Within G₀W₀@r²SCAN, orthorhombic Sr2PdO3 (Immm) is found to have a minimum over k of Ec(k) − Ev(k) in r2SCAN-based G0W0 of 2.55 eV and a G₀W₀/r²SCAN gap difference Eg(direct) − Eg(fundamental) of 0.39 eV. Within G₀W₀@r²SCAN, hexagonal NaNbO2 (P63/mmc) (start: r²SCAN) is found to have a minimum over k of Ec(k) − Ev(k) in r2SCAN-based G0W0 of 2.50 eV and a G₀W₀/r²SCAN gap difference Eg(direct) − Eg(fundamental) of 0.15 eV. powellite (CaMoO4) (start: r²SCAN) was studied in G₀W₀@r²SCAN, where its minimum over k of Ec(k) − Ev(k) in r2SCAN-based G0W0 equals 5.72 eV and its G₀W₀/r²SCAN gap difference Eg(direct) − Eg(fundamental) equals 0.00 eV. As measured, CaMoO4 (I41/a) has a band gap of 4.5 eV (tetragonal scheelite, single crystal, optical absorption). tetragonal CdIn2SiN4 (I-42m) (start: r²SCAN) was studied in G₀W₀@r²SCAN, where its minimum over k of Ec(k) − Ev(k) in r2SCAN-based G0W0 equals 2.03 eV and its G₀W₀/r²SCAN gap difference Eg(direct) − Eg(fundamental) equals 0.46 eV. monoclinic Cd2Ge2AsP3 (C2) (start: r²SCAN) was studied in G₀W₀@r²SCAN, where its minimum over k of Ec(k) − Ev(k) in r2SCAN-based G0W0 equals 1.33 eV and its G₀W₀/r²SCAN gap difference Eg(direct) − Eg(fundamental) equals 0.00 eV. Within G₀W₀@r²SCAN, monoclinic CaAl2O4 (P21/c) (start: r²SCAN) is found to have a minimum over k of Ec(k) − Ev(k) in r2SCAN-based G0W0 of 7.67 eV and a G₀W₀/r²SCAN gap difference Eg(direct) − Eg(fundamental) of 0.05 eV. Within G₀W₀@r²SCAN, tetragonal Al4C2SeS (I-4) (start: r²SCAN) is found to have a minimum over k of Ec(k) − Ev(k) in r2SCAN-based G0W0 of 2.72 eV and a G₀W₀/r²SCAN gap difference Eg(direct) − Eg(fundamental) of 0.00 eV. CsHf2I9 (P2/c) was studied in G₀W₀@r²SCAN, where its minimum over k of Ec(k) − Ev(k) in r2SCAN-based G0W0 equals 3.79 eV and its G₀W₀/r²SCAN gap difference Eg(direct) − Eg(fundamental) equals 0.09 eV. ottemannite Sn2S3 (Pnma) (start: r²SCAN) was studied in G₀W₀@r²SCAN, where its minimum over k of Ec(k) − Ev(k) in r2SCAN-based G0W0 equals 1.30 eV and its G₀W₀/r²SCAN gap difference Eg(direct) − Eg(fundamental) equals 0.05 eV. orthorhombic SrGa2Te4 (Cccm) (start: r²SCAN) was studied in G₀W₀@r²SCAN, where its minimum over k of Ec(k) − Ev(k) in r2SCAN-based G0W0 equals 1.67 eV and its G₀W₀/r²SCAN gap difference Eg(direct) − Eg(fundamental) equals 0.14 eV. Experiment gives SrGa2Te4 (I4/mcm) a band gap of 0.93 eV (powder, 295 K, diffuse reflectance). monoclinic Zn3SeS2 (Cc) (start: r²SCAN) was studied in G₀W₀@r²SCAN, where its minimum over k of Ec(k) − Ev(k) in r2SCAN-based G0W0 equals 3.31 eV and its G₀W₀/r²SCAN gap difference Eg(direct) − Eg(fundamental) equals 0.00 eV. orthorhombic CaF2 (start: r²SCAN) was studied in G₀W₀@r²SCAN, where its minimum over k of Ec(k) − Ev(k) in r2SCAN-based G0W0 equals 12.19 eV and its G₀W₀/r²SCAN gap difference Eg(direct) − Eg(fundamental) equals 0.00 eV. In experiments on CaF2 (fluorite, Fm-3m), the smallest direct gap is 11.7 eV (single crystal, Γ15-Γ1 interband transition, above exciton peak, reflection spectra). Within G₀W₀@r²SCAN, β-SrCN2 (R-3m) (start: r²SCAN) is found to have a minimum over k of Ec(k) − Ev(k) in r2SCAN-based G0W0 of 6.48 eV and a G₀W₀/r²SCAN gap difference Eg(direct) − Eg(fundamental) of 0.97 eV. Within G₀W₀@r²SCAN, Sr2Ti3Nb4O18 (P21/c) is found to have a minimum over k of Ec(k) − Ev(k) in r2SCAN-based G0W0 of 4.75 eV and a G₀W₀/r²SCAN gap difference Eg(direct) − Eg(fundamental) of 0.08 eV. monoclinic AgMgGaSe3 (Cm) (start: r²SCAN) was studied in G₀W₀@r²SCAN, where its minimum over k of Ec(k) − Ev(k) in r2SCAN-based G0W0 equals 1.65 eV and its G₀W₀/r²SCAN gap difference Eg(direct) − Eg(fundamental) equals 0.06 eV. Ag2ZnGeTe4 (I-4) (start: r²SCAN) was studied in G₀W₀@r²SCAN, where its minimum over k of Ec(k) − Ev(k) in r2SCAN-based G0W0 equals 0.84 eV and its G₀W₀/r²SCAN gap difference Eg(direct) − Eg(fundamental) equals 0.00 eV. rhombohedral CsCd(NO2)3 (R3) (start: r²SCAN) was studied in G₀W₀@r²SCAN, where its minimum over k of Ec(k) − Ev(k) in r2SCAN-based G0W0 equals 5.68 eV and its G₀W₀/r²SCAN gap difference Eg(direct) − Eg(fundamental) equals 0.02 eV. rhombohedral Sb14Te13S8 (R-3) (start: r²SCAN) was studied in G₀W₀@r²SCAN, where its minimum over k of Ec(k) − Ev(k) in r2SCAN-based G0W0 equals 0.49 eV and its G₀W₀/r²SCAN gap difference Eg(direct) − Eg(fundamental) equals 0.00 eV. Within G₀W₀@r²SCAN, orthorhombic Mg2PN3 (Cmc21) (start: r²SCAN) is found to have a minimum over k of Ec(k) − Ev(k) in r2SCAN-based G0W0 of 6.60 eV and a G₀W₀/r²SCAN gap difference Eg(direct) − Eg(fundamental) of 0.77 eV. pyrochlore Y2Hf2O7 (Fd-3m) was studied in G₀W₀@r²SCAN, where its minimum over k of Ec(k) − Ev(k) in r2SCAN-based G0W0 equals 5.40 eV and its G₀W₀/r²SCAN gap difference Eg(direct) − Eg(fundamental) equals 0.00 eV. Within G₀W₀@r²SCAN, BaNd2S4 (I-42d) (remark: 4f levels left out) is found to have a minimum over k of Ec(k) − Ev(k) in r2SCAN-based G0W0 of 3.43 eV and a G₀W₀/r²SCAN gap difference Eg(direct) − Eg(fundamental) of 0.15 eV. Within G₀W₀@r²SCAN, monoclinic Sm2Ta2O7Cl2 (C2/m) (start: r²SCAN) (remark: 4f levels left out) is found to have a minimum over k of Ec(k) − Ev(k) in r2SCAN-based G0W0 of 5.40 eV and a G₀W₀/r²SCAN gap difference Eg(direct) − Eg(fundamental) of 0.25 eV. LuAl3C3 (P63/mmc) (start: r²SCAN) was studied in G₀W₀@r²SCAN, where its minimum over k of Ec(k) − Ev(k) in r2SCAN-based G0W0 equals 2.02 eV and its G₀W₀/r²SCAN gap difference Eg(direct) − Eg(fundamental) equals 1.26 eV. Within G₀W₀@r²SCAN, monoclinic KTbPdO3 (C2/m) (remark: 4f levels left out) is found to have a minimum over k of Ec(k) − Ev(k) in r2SCAN-based G0W0 of 2.98 eV and a G₀W₀/r²SCAN gap difference Eg(direct) − Eg(fundamental) of 0.43 eV.